DFT results

Formula & Symmetry & System & Theory & Remark & Result & lab value \\
\hline
CoGe$_2$(100) surface & C2/m & film thickness 3.6 Å & SOGGA & doubtful & density of states within about 0.2 eV of the Fermi level 0.706 states/eV per atom & - \\
Pt4PdCu4 & I4/mmm & - & r2SCAN+SOC & - & density of states within about 0.2 eV of the Fermi level 0.628 states/eV per atom & - \\
D019 Fe$_3$Ge & - & - & HSE06 hybrid DFT & - & density of states within about 0.2 eV of the Fermi level 0.300 states/eV per atom; spin polarisation near the Fermi level -21.08 %; largest spin moment on one atom 2.852 μB & ordered moment 2 μB (hexagonal kagome, Mn3Sn type, for Fe) \\
Mo & Pm-3n & - & r2SCAN meta-GGA & - & density of states within about 0.2 eV of the Fermi level 0.515 states/eV per atom & - \\
Co$_2$ZrGe$_2$(100) surface & I4/mmm & film thickness 3.8 Å & r2SCAN meta-GGA & - & density of states within about 0.2 eV of the Fermi level 0.743 states/eV per atom & - \\
Sc$_5$RhIn$_4$(101) surface & P4/mmm & film thickness 12.5 Å & MGGAC & - & density of states within about 0.2 eV of the Fermi level 0.558 states/eV per atom; largest spin moment on one atom 0.286 μB & - \\
Mg4Cu2Zn & R-3m & - & GGA-PBEsol & - & density of states within about 0.2 eV of the Fermi level 0.296 states/eV per atom & - \\
BaAuZnIn(11$\bar{2}$0) surface & R3m & film thickness 6.8 Å & r2SCAN meta-GGA & doubtful & density of states within about 0.2 eV of the Fermi level 0.684 states/eV per atom & - \\
Zr$_2$WVC$_4$ & - & (11$\bar{2}$0)-oriented slab, thickness ~8 Å, Ta replacing the outermost Zr atoms & optB88-vdW & doubtful: the cells may differ in a second way, such as a distortion that only some of them made, so their differences needn't come from the stated change & density of states within about 0.2 eV of the Fermi level 0.400 states/eV per atom & - \\
Ca$_3$Zn$_2$Ga(110) surface & P4/mmm & film thickness 5.1 Å & DFT-LDA & doubtful & density of states within about 0.2 eV of the Fermi level 0.657 states/eV per atom & - \\
YB(100) surface & Cmcm & film thickness 3.5 Å & r2SCAN meta-GGA & doubtful & density of states within about 0.2 eV of the Fermi level 0.505 states/eV per atom & - \\
SrCa4Mg & - & (110) film, about 8 Å thick (on the ordered crystal's own axes), with Cd for the outermost Ca & GGA-PBEsol & - & density of states within about 0.2 eV of the Fermi level 0.890 states/eV per atom & - \\